Simulation summary

PBEsol gives Ca4AsS2Cl (I4/mmm) a hole mass (harmonic mean over directions) of 0.466 m_e, a shear modulus (Hill average) of 34.70 GPa, a Young's modulus (Hill average) of 84.88 GPa, an elastic constant C11 of 124.1 GPa and an elastic constant C12 of 19.31 GPa.
PET-MAD-S 1.6+D3(BJ) (machine-learned potential) gives Al4S4TeSe (Cm) a formation energy of -1.1 eV/atom.
PBEsol gives MoNiGa (I4mm) (remark: without LO-TO splitting) a highest zone-center phonon frequency of 243 cm-1.
HSE06+D3(BJ) gives Hf2PtSe3Te3 (Cm) (uniaxial strain ∥ [010]: -2%) a computed smallest direct gap of 0.766 eV.
LDA predicts that TiSi2C3 (Pmm2) (using the ZrSi2C3 cell parameters) has a computed band gap of 1.0 eV.
r2SCAN predicts that CaMgSe2 (R3m) has a formation energy of -1.8 eV/atom.
r2SCAN predicts that WRh (Pmma) ((010) plane strained biaxially by +2.4%, remaining dimensions unchanged) (remark: without LO-TO splitting) has a highest zone-center phonon frequency of 188 cm-1.
SevenNet-l3i5+D3(BJ) (machine-learned potential) predicts that Cd6HgSe3Te4 (R3m) has a shear modulus (Hill average) of 11.27 GPa, a Young's modulus (Hill average) of 30.99 GPa, an elastic constant C11 of 60.86 GPa, an elastic constant C12 of 34.79 GPa, an elastic constant C13 of 29.15 GPa and an elastic constant C33 of 64.27 GPa.
PBEsol predicts that Na2Mg2Si2O7 (P-31m) (remark: doubtful: two programs disagree under PBEsol) has a lowest optical phonon at the zone centre (negative if imaginary) of -30.72 cm⁻¹.
LDA predicts that L12 PtNi3 (Pm-3m) (+1.5% biaxial strain in the (001) plane) has a net magnetic moment of 0.6 μB/atom. In the lab, unstrained PtNi3 (Cu3Au type (L1_2), ordered, Pm-3m) shows a saturation moment per atom of 0.38 μB (annealed, ordered; extrapolated to 0 K).
PBEsol gives Na2Ga2S2TeSe (Pm) a computed smallest direct gap of 1.099 eV.
PBEsol gives c-Zr3N4 (I-43d) (-2% biaxial strain in the (001) plane) a lowest optical phonon at the zone centre (negative if imaginary) of 150.5 cm⁻¹.
MS-B86bl predicts that Ru2PtAl3 (Cmmm) (P = 3 GPa) has a volume of 13 Å³/atom.
PBEsol gives Mg2Cd3SeS4 (Cm) a bulk modulus of 57 GPa.
LDA gives Co2AgGa2 (P-3m1) a formation energy of 0.0 eV/atom.
LDA gives NbPtGa (F-43m) a volume of 18 Å³/atom.
HSE06 gives Zr5Ru (Cmmm) (using the Nb5Ru cell parameters) (remark: without LO-TO splitting) a highest zone-center phonon frequency of 272 cm-1.
r2SCAN predicts that BiSeO (I4/mmm) has a mean electron effective mass of 0.28 m_e.
r2SCAN predicts that Co3Si (P6_3/mmc) ((10-10) biaxial strain, ε = +1%) has a volume of 10 Å³/atom.
r2SCAN+SOC gives hexagonal iron germanide (P6/mmm) a density of states within about 0.2 eV of the Fermi level of 0.513 states/eV per atom, a largest spin moment on one atom of 2.397 μB and a largest orbital moment on one atom, in size of 0.048 μB. Experimentally, it has an ordered moment of 1.67 μB (hexagonal, for Fe, 4.2 K).
PBEsol+D3(BJ)+SOC predicts that RbGaPH (P3m1) has a computed band gap of 1.6 eV.
rVV10 predicts that MgFePt2 (P4/mmm) has a longitudinal speed of sound in a polycrystal of 4.393 km/s, a transverse speed of sound in a polycrystal of 2.371 km/s and an elastic Debye temperature of 317.8 K.
r2SCAN+rVV10+SOC predicts that TaNbP2 (Pmm2) ((010) plane strained biaxially by +1.5%, remaining dimensions unchanged) has a density of states within about 0.2 eV of the Fermi level of 0.099 states/eV per atom, an energy relative to the unstrained cell of 9.957 meV/atom and a mean in-plane stress, positive in tension of 6.532 GPa.
PBEsol predicts that CuAlI4 (I-4) has a formation energy of -0.7 eV/atom.
SevenNet-0 (machine-learned potential) predicts that Ag2ZnI4 (I-4) has a formation energy of -0.6 eV/atom.
r2SCAN gives Ba3CaSe4 (Pm-3m) a density of 4.622 g/cm³, a mean distance to the nearest neighbour of 3.255 Å, a lattice constant a of 6.510 Å, a mean distance from Ba to its 6 nearest neighbours of 3.255 Å and a mean distance from Ca to its 6 nearest neighbours of 3.255 Å.
HSE06 predicts that CsCdHgGaSe4 (C2) (remark: doubtful: it includes the strain energy of another functional's geometry) has an energy of mixing from CsHg2GaSe4 and CsCd2GaSe4 in the I222 structure of 9.752 meV/atom.
HSE06 predicts that cadmium titanate (Cmc2_1) has a computed smallest direct gap of 3.742 eV. When CdTiO3 (Pnma) is measured, the band gap is 2.8 eV (powder, diffuse reflectance).
r2SCAN gives RbMgAuSe2 (P2/c) (remark: doubtful) a hole mass (harmonic mean over directions) of 0.600 m_e.
PBEsol predicts that La4PAsSb2 (P2/m) has an elastic Debye temperature of 256.1 K.
r2SCAN predicts that Y2CoZnC (P4/mmm) has a phonon-limited resistivity at 300 K of 29 μΩ cm.
HSE06 predicts that LaYCu2Si2 (P-3m1) has a computed band gap of 0.0 eV.